{"compound": "copper thiophosphate (Cu3PS4)", "space_group": "P63mc", "expt.": "Cu3PS4 (Pmn21): volume = 17.52 Å³/atom (diffraction)", "method": "r²SCAN+rVV10", "average volume per atom [Å³ per atom]": 16.9}
{"compound": "wurtzite-stannite Cu2HgGeS4", "space_group": "Pmn21", "method": "DFT-r2SCAN", "ΔH_f [eV/atom]": -0.38}
{"compound": "beryllium nickel fluoride BeNiF6", "space_group": "R-3", "method": "DFT-HSE06", "calculated minimum direct band gap [eV]": 3.71}
{"compound": "ThTlPb4 intermetallic", "space_group": "P4/mmm", "method": "r²SCAN+rVV10", "ΔH_f [eV/atom]": -0.21}